compound; space group; system; method; remark; calculated band gap [eV]; experimental value
FeSi-type AlPd; -; +0.75% shear, axes [110] and [001]; HSE12s; -; 0.00; -
AlPtY₂; Amm2, orthorhombic; at the lattice parameters of La₂PtAl; DFT-HSE06; -; 0.00; -
Ag₈Au₂InSn; Cm, monoclinic; -; DFT-HSE06; -; 0.00; -
Ga₃Mg₂Pd; Pmm2, orthorhombic; -; DFT-HSE06; -; 0.00; -
Al₂BInN₄; P4̄2m, tetragonal; +3.6% uniaxial deformation along [001]; DFT-HSE06; -; 3.41; -
AlGaI₈Li₂; C2, monoclinic; -; DFT-HSE06; -; 3.81; -
GeH₃Na; R3m, rhombohedral; -; GW (G0W0 from r2SCAN); -; 4.04; -
rutile-type O₂W; -; under biaxial strain of +1% in the (100) plane; revTPSS; -; 0.00; -
MoN₃Y; Pmc2₁, orthorhombic; -; DFT-r2SCAN; -; 1.28; -
4H-S₂Sn; -; -3.6% uniaxial deformation along [112̄0]; HSE06+D3(BJ); -; 1.90; unstrained S2Sn (4-layer polytype, P63mc): band gap 2.22 eV (optical absorption)
Cu₃Zn; I4/mmm, tetragonal; -; vdW-DF3-opt2; -; 0.00; -
AgPt₂Zr; I4/mmm, tetragonal; -; DFT-r2SCAN; -; 0.00; -
CaTaNO2; P4mm; -; DFT-HSE06; doubtful: two programs disagree under PBEsol; 3.38; CaTaNO2 (alloy, Pnma): band gap 2.6 eV
BiKLi₂; Pmmn, orthorhombic; -; LMBJ; -; 1.16; -
CuLaS₃Sn; P2₁/m, monoclinic; -; Hartree-Fock; -; 7.29; -
Al₂As₂InN; Imm2, orthorhombic; at the lattice parameters of InAl₂NP₂; DFT-PBEsol; -; 0.20; -